crystal, symmetry, case, experiment, method, remark, ionization potential [eV]
1T-tin(IV) selenide, -, "2D slab, layer number N = 1", -, PBE+D3(BJ), -, 6.0
chalcopyrite CuInSe2, I-42d, "(110) surface, 4.2 Å film", "CuInSe2 (I-42d): ionisation energy = 5.65 eV (single crystal, (011) face, photoelectron spectroscopy)", PBEsol+D3(BJ), -, 5.3
ScGa2Al3N6 (010), C2/m, 13.4-Å-thick slab, -, DFT (PBE), -, 4.9
ordered In0.75Ga0.25Te0.25Se0.75, Cm, "2D slab, layer number N = 1", -, HSE06@PBE, doubtful, 6.3
ordered GaTe0.5Se0.5, R3m, "2D slab, 3L", -, PBE+D3(BJ), doubtful, 4.5
ZnSiN2, P3m1, "(11-20) surface, 13.8 Å film", -, HSE06@PBE, -, 6.0
t-zirconium dioxide (100), -, 3.6-Å-thick slab, -, DFT (PBEsol), -, 6.3
PbHgTe2, R3m, "sheet, 2 layers", -, PW91, -, 5.1
LiInBr2I2, P2/m, "sheet, 1 layer", -, PBE+D3, -, 6.7
diaspore (HAlO2), -, "(010) facet, 5.7-Å-thick slab", -, HSE06@PBE, -, 8.5
GeSi5, P3m1, "(11-20) surface, 7.7 Å film, hydrogen-capped", -, HSE06@PBE, -, 5.1
ordered Mg0.75Zn0.25O (010), C2/m, 7.5-Å-thick slab, -, RPBE, -, 4.4
YAgTe2 (100), P-42_1m, 10.4-Å-thick slab, -, DFT (PBE), -, 5.1
LuInO3 (100), C2/m, 11.7-Å-thick slab, -, PBE+D4, -, 6.2
HfO2 (hafnia), -, "slab model of the (001) surface, ≈10 Å thick, O → Se substitution at the outermost O sites", -, DFT (PBEsol), -, 6.3
SbAsO4, P2_1/m, "2D slab, 2L", -, r2SCAN+D3(BJ), -, 6.7